First-principles data

| crystal | space group | case | measured | functional | remark | effective mass of electrons [m₀] |
|---|---|---|---|---|---|---|
| manganese(II) iodide | - | two-dimensional structure, uniaxial strain of +2% parallel to the shortest primitive vector | - | MS2 | doubtful | 0.96 |
| LiAuCl2 | R-3m | - | - | r2SCAN+D3(BJ) | - | 0.39 |
| Pb4Sn2Nb2O13 | Imm2 | - | - | DFT (PBEsol) | - | 0.35 |
| monoclinic AlGaCu₂O₄ | P2/m | external pressure of 10 GPa | - | r2SCAN meta-GGA | - | 0.59 |
| trigonal TiGeSi₂O₈ | P3m1 | - | - | DFT (PBEsol) | - | 4.25 |
| cubic TaBiBa₂S₆ | Fm3̄m | - | - | DFT (PBEsol) | - | 0.59 |
| tetragonal TiHf₂SiO₈ | I4̄m2 | - | - | PBEsol+U | - | 1.81 |
| rhombohedral InSc₂B₂N₅ | R3̄m | - | - | DFT (PBEsol) | - | 0.36 |
| PbMgSe2 | P3m1 | at 2 GPa | - | LAK | - | 0.47 |
| tetragonal TaSbO₅ | I4mm | - | - | DFT (PBEsol) | - | 0.92 |
| rhombohedral aluminum carbide | - | +1.6% (0001) biaxial strain, out-of-plane dimension fixed | - | GLLB-SC | doubtful | 0.39 |
| monoclinic MoWSe₄ | C2/m | -4.5% [010] uniaxial strain | - | PBE+D3(BJ) | doubtful | 0.46 |
| monoclinic SnHfS₂Se₂ | C2 | - | - | PW91 | - | 0.61 |
| monoclinic Mg₂GeSiO₆ | Cc | +2.4% [010] uniaxial strain | - | DFT (PBE) | - | 0.44 |
| Sn4GeSiO8 | P3m1 | - | - | PW91 | doubtful | 0.90 |
| rhombohedral MgGeSi₂O₆ | R3 | - | - | mBJ | doubtful | 2.57 |
| orthorhombic hafnium germanate | Cmmm | - | - | r2SCAN meta-GGA | - | 0.36 |
| tetragonal silver perrhenate | I4₁/a | - | - | r2SCAN meta-GGA | - | 1.03 |
| orthorhombic SnGe₂SiO₈ | Immm | +1.5% [001] uniaxial strain | - | DFT (PBEsol) | - | 0.25 |
| orthorhombic strontium fluoride | - | - | - | DFT (PBEsol) | - | 0.48 |
| monoclinic TiZr₂HfO₈ | Pm | (001) biaxial strain, ε = +1.5% | - | DFT (PBEsol) | - | 1.15 |
| cubic strontium titanate | - | (111) biaxial strain, ε = -4.5% | SrTiO3 (Pm-3m): electron mass 1.8 mₑ (roughly, a density-of-states mass, at light doping, below 9 K, from the electronic specific heat, on Nb-doped single crystals) | GLLB-SC | - | 0.67 |
| monoclinic NbLi₆AsO₈ | P2 | +3% [010] uniaxial strain | - | RPBE | - | 1.50 |
| trigonal SnHfSe₄ | P3̄m1 | (0001) biaxial strain, ε = -0.8% | - | optB88-vdW | - | 0.36 |
| Cd3ZnSe2Te2 | Cm | -3% uniaxial strain along [001] | - | GLLB-SC | - | 0.09 |
| Ge2SbAsS5 | P3m1 | - | - | rev-vdW-DF2 | - | 0.59 |
| rhombohedral cesium oxide | R3̄m | - | - | GLLB-SC | - | 0.52 |
| trigonal Al₃P₂As | P3m1 | - | - | DFT-LDA | - | 0.32 |
| NaI | Fm-3m | -1.5% uniaxial strain along [111] | - | r2SCAN meta-GGA | - | 0.28 |
| orthorhombic ZnNa₂Si₂O₆ | Fdd2 | +2.25% [010] uniaxial strain, lateral dimensions fixed | - | DFT (PBE) | doubtful: the differences between the cells may be largely numerical noise or rounding | 0.47 |
| rhombohedral CuK₅Sb₂ | R3̄m | (0001) biaxial strain, ε = +1.2% | - | vdW-DF-cx | - | 0.20 |
| trigonal AlGa₅As₆ | P3m1 | - | - | DFT (PBE) | - | 0.03 |